Calculations on W₂TiO₈ (space group #164) with rVV10 yield a hole conductivity effective mass (directional harmonic mean) of 3.434 m0.
With DFT-r2SCAN, we obtain for Zn₂BeMgSe₄ (space group #160) a hole conductivity effective mass (directional harmonic mean) of 0.411 m0.
Calculations on ordered Cd₀.₇₅Zn₀.₂₅Te (space group #160) with r2SCAN+D4 yield a hole conductivity effective mass (directional harmonic mean) of 0.221 m0.
With DFT (LDA), we obtain for Bi₂CaS₄ (space group #12) a hole conductivity effective mass (directional harmonic mean) of 0.767 m0 and a highest Γ-point phonon frequency of the simulation cell of 269.5 1/cm.
Calculations on AuSr₂P (space group #166) with DFT-PBEsol (remark: doubtful) yield a hole conductivity effective mass (directional harmonic mean) of 0.602 m0.
Calculations on Hg₂GeTe₄ (space group #82) with r2SCAN+SOC (remark: doubtful: the gap is so narrow that the bands may be inverted) yield a hole conductivity effective mass (directional harmonic mean) of 0.071 m0. In the lab, it shows a hole mass of 0.21 m_e (polycrystal, 323 K, density-of-states mass from Seebeck and Hall data).
Calculations on La₂CF₂ (space group #164) with DFT-r2SCAN (remark: doubtful) yield a hole conductivity effective mass (directional harmonic mean) of 3.531 m0.
With TASK, we obtain for BeZn3O4 (space group P-4m2) a hole conductivity effective mass (directional harmonic mean) of 0.875 m0.